Simulation summary

formula & symmetry & system & theory & result & experiment \\
\hline
Mg4Cu & I4/m & - & r2SCAN & volume 19.4 Å³/atom & - \\
orthorhombic Nb3GaC & No. 63 & - & r2SCAN & formation energy -0.58 eV/atom & - \\
hexagonal Sr3SbBO3 & No. 194 & - & r2SCAN & volume 21.1 Å³/atom & - \\
orthorhombic CuB4O7 & No. 63 & - & r2SCAN+U & largest atomic moment 0.75 μB; magnetisation 0.00 T; lead of parallel spins over the best other order -7 meV per magnetic atom & - \\
coesite (SiO2) & No. 15 & - & r2SCAN & volume 11.5 Å³/atom & volume 11.38 Å³/atom (diffraction) \\
LaTi6O12 & C2/m & - & r2SCAN & density 4.71 g/cm³; energy above competing phases 55 meV/atom; cohesive energy 6.79 eV/atom; states at Fermi level 0.24 per eV per atom & - \\
rhombohedral ordered Hf0.75Ti0.25N & No. 166 & - & r2SCAN & net magnetic moment 0.00 μB/atom & - \\
tetragonal Ti3Pd2 & No. 123 & - & r2SCAN & formation energy -0.44 eV/atom & - \\
cubic Zr2ReIn (331) surface & No. 225 & - & r2SCAN & surface energy 1.67 J/m2 & - \\
In2V2O7 & Fd-3m & start: HSE06 & DFT (HSE06) & band gap of the HSE06 run from which G0W0 starts 1.98 eV & - \\
tetragonal NaAlTe2 & No. 140 & - & r2SCAN & formation energy -0.83 eV/atom & - \\
Li2CrF6 & P21/c & - & r2SCAN+U & shear modulus 32 GPa; Young's modulus 82 GPa & - \\